{"formula": "Ge2SbBiTe5", "sg": "P3m1", "xc": "PBEsol", "mean electron effective mass [electron masses]": 0.12}
{"formula": "Cd4Pb2S3Se3", "sg": "P3m1", "xc": "PBEsol", "calculated smallest direct gap [eV]": 1.045}
{"formula": "alpha-MnTe", "sg": "P63/mmc", "xc": "LDA", "calculated band gap [eV]": 0.0, "observed": "band gap = 1.3 eV (NiAs type)"}
{"formula": "MgZnSe2", "sg": "R-3m", "xc": "PBE", "remark": "doubtful", "hole mass (harmonic mean over directions) [m_e]": 0.597}
{"formula": "1T-ZrTe2", "sg": "P-3m1", "xc": "LDA", "remark": "without LO-TO splitting", "highest zone-center phonon frequency [cm⁻¹]": 226}
{"formula": "PbBr2", "sg": "Cmce", "xc": "PBE0@PBE", "remark": "doubtful: a label or description may not fit the structure that was computed", "calculated smallest direct gap [eV]": 4.109, "observed": "PbBr2 (Pnma): band gap = 4.1 eV (8 K, two-photon excitation spectroscopy)"}
{"formula": "Ru3CoAl6 intermetallic", "sg": "P3m1", "xc": "SevenNet-l3i5 (machine-learned potential)", "elastic constant C44 [GPa]": 44.51}
{"formula": "Zn2SiGeN4", "sg": "Pc", "case": "+1% biaxial strain parallel to (001)", "xc": "mBJ", "hole mass (harmonic mean over directions) [m_e]": 1.245}